DFT results

Compound; Space group; System; experimental value; Functional; Remark; Result
β-ErH2; -; -1% biaxial strain in the (110) plane; unstrained ErH2 (Fm-3m): ordered moment 2.75 μB (powder, for Er, 166Er Mössbauer hyperfine field); PBEsol+SOC; -; "D(E) averaged from about 0.2 eV below to about 0.2 eV above EF 1.843 states/eV per atom; maximum atom-resolved spin moment 2.394 μB; maximum on-site orbital magnetic moment (absolute value) 3.388 μB"
Ag2InSnSb2; #160; -; -; HSE06; -; "D(E) averaged from about 0.2 eV below to about 0.2 eV above EF 0.317 states/eV per atom; G_VRH 6.13 GPa; Hill Young's modulus EH 17.76 GPa; C11 74.48 GPa; C12 59.72 GPa; C13 48.70 GPa"
Ta3RuN4; #164; -; -; LDA; -; D(E) averaged from about 0.2 eV below to about 0.2 eV above EF 0.501 states/eV per atom
AuZn; P213; -; -; SG4; doubtful: the k-mesh, or the interpolation on it, may be too coarse; D(E) averaged from about 0.2 eV below to about 0.2 eV above EF 0.235 states/eV per atom
MgZr2Rh; #99; at 4.5 GPa; -; HSE06; -; "D(E) averaged from about 0.2 eV below to about 0.2 eV above EF 0.364 states/eV per atom; mean carrier speed at the Fermi energy 5.080 10⁵ m/s"
ScTiRh; P4/nmm; on the lattice of ScTiCu; -; HSE06; -; D(E) averaged from about 0.2 eV below to about 0.2 eV above EF 0.408 states/eV per atom
MoS3; #74; +2% biaxial strain in the (001) plane, other dimensions held; -; r²SCAN+SOC; -; "D(E) averaged from about 0.2 eV below to about 0.2 eV above EF 0.652 states/eV per atom; ΔE vs. the undeformed cell 11.89 meV per atom; mean in-plane stress σ∥ (positive = tensile) 4.800 GPa"
Sr3PdAl3Ge2; P-62m; on the lattice of Ca3PdAl3Ge2; -; LDA; doubtful; D(E) averaged from about 0.2 eV below to about 0.2 eV above EF 0.385 states/eV per atom
CuIn2; #225; -; -; LAK; -; "D(E) averaged from about 0.2 eV below to about 0.2 eV above EF 0.345 states/eV per atom; mean carrier speed at the Fermi energy 12.74 10⁵ m/s"
MoPt2-type VPt2; -; -2.25% biaxial strain in the (010) plane; -; SG4; -; "D(E) averaged from about 0.2 eV below to about 0.2 eV above EF 0.634 states/eV per atom; mean carrier speed at the Fermi energy 5.095 10⁵ m/s; ΔE vs. the undeformed cell 17.80 meV per atom; mean in-plane stress σ∥ (positive = tensile) -9.247 GPa"
Ni4InSb; #12; -; -; r²SCAN; -; D(E) averaged from about 0.2 eV below to about 0.2 eV above EF 0.606 states/eV per atom
Rh7Ga; #225; +2.4% uniaxial strain along [001]; -; r²SCAN+rVV10+SOC; -; "D(E) averaged from about 0.2 eV below to about 0.2 eV above EF 1.010 states/eV per atom; ΔE vs. the undeformed cell 6.631 meV per atom; uniaxial stress σ (positive in tension) 6.288 GPa"
Zr2AuZn; #123; -; -; r²SCAN; -; "D(E) averaged from about 0.2 eV below to about 0.2 eV above EF 0.937 states/eV per atom; mean carrier speed at the Fermi energy 3.667 10⁵ m/s"
HfTa2N; #129; -; -; OFR2; -; D(E) averaged from about 0.2 eV below to about 0.2 eV above EF 0.655 states/eV per atom
Mg2Pd2Al; #71; +1.5% uniaxial strain along [001]; -; PBEsol; -; "D(E) averaged from about 0.2 eV below to about 0.2 eV above EF 0.380 states/eV per atom; ΔE vs. the undeformed cell 0.947 meV per atom; uniaxial stress σ (positive in tension) 1.242 GPa"
Y2Ni2Te; #187; -1% biaxial strain in the (0001) plane; -; HSEsol+SOC; -; "D(E) averaged from about 0.2 eV below to about 0.2 eV above EF 0.712 states/eV per atom; ΔE vs. the undeformed cell 1.608 meV per atom; mean in-plane stress σ∥ (positive = tensile) -0.935 GPa"
Hf2MoN3; #71; -; -; LDA; -; D(E) averaged from about 0.2 eV below to about 0.2 eV above EF 0.360 states/eV per atom
BaPtCuGe2; #119; -; -; HSE03+SOC; -; D(E) averaged from about 0.2 eV below to about 0.2 eV above EF 0.490 states/eV per atom
WRu2Zn; #225; -; -; vdW-DF-cx; -; "D(E) averaged from about 0.2 eV below to about 0.2 eV above EF 0.155 states/eV per atom; mean carrier speed at the Fermi energy 5.157 10⁵ m/s"
CaAuPdGe2; #119; -; -; optB88-vdW; -; D(E) averaged from about 0.2 eV below to about 0.2 eV above EF 0.449 states/eV per atom
ScHfMo4; #216; at 5 GPa; -; r²SCAN; -; D(E) averaged from about 0.2 eV below to about 0.2 eV above EF 0.695 states/eV per atom
Zr2PdP3; P-4m2; -; -; PBEsol; -; "D(E) averaged from about 0.2 eV below to about 0.2 eV above EF 0.354 states/eV per atom; G_VRH 45.62 GPa; Hill Young's modulus EH 124.2 GPa; C11 219.0 GPa; C12 121.7 GPa; C13 110.9 GPa"
TaNb2Au3; #123; on the lattice of TaNb2Rh3; -; PBEsol+SOC; -; D(E) averaged from about 0.2 eV below to about 0.2 eV above EF 0.626 states/eV per atom
Ga2TeSe; #166; +4.5% shear strain between [11-20] and [1-100]; -; BEEF-vdW; -; "D(E) averaged from about 0.2 eV below to about 0.2 eV above EF 0.470 states/eV per atom; mean carrier speed at the Fermi energy 8.048 10⁵ m/s; ΔE vs. the undeformed cell 3.205 meV per atom; σ_shear 0.839 GPa"
LaFeGe3; #107; -; -; r²SCAN+SOC; -; D(E) averaged from about 0.2 eV below to about 0.2 eV above EF 0.487 states/eV per atom
ZrNbCSi; #164; -; -; WC; -; D(E) averaged from about 0.2 eV below to about 0.2 eV above EF 0.402 states/eV per atom
Ta3Pd2; #139; +2% biaxial strain in the (001) plane; -; PBEsol; -; "D(E) averaged from about 0.2 eV below to about 0.2 eV above EF 0.738 states/eV per atom; mean in-plane stress σ∥ (positive = tensile) 5.784 GPa"
Ti4C2AsSe; #187; -; -; BEEF-vdW; -; D(E) averaged from about 0.2 eV below to about 0.2 eV above EF 0.489 states/eV per atom
AuGaSe2; #166; -; -; LDA; -; D(E) averaged from about 0.2 eV below to about 0.2 eV above EF 0.090 states/eV per atom
RhPdZnAl; #99; at 12 GPa; -; N12; -; "D(E) averaged from about 0.2 eV below to about 0.2 eV above EF 0.312 states/eV per atom; mean carrier speed at the Fermi energy 5.915 10⁵ m/s"
MgNb2Ti; #123; -; -; r²SCAN-L; doubtful; "D(E) averaged from about 0.2 eV below to about 0.2 eV above EF 1.043 states/eV per atom; mean carrier speed at the Fermi energy 2.663 10⁵ m/s"
SnC6Si; #156; -; -; GFN1-xTB (tight binding); -; "D(E) averaged from about 0.2 eV below to about 0.2 eV above EF 0.224 states/eV per atom; C11 494.3 GPa; C12 97.99 GPa; C13 198.3 GPa; C33 556.0 GPa; C44 -61.32 GPa"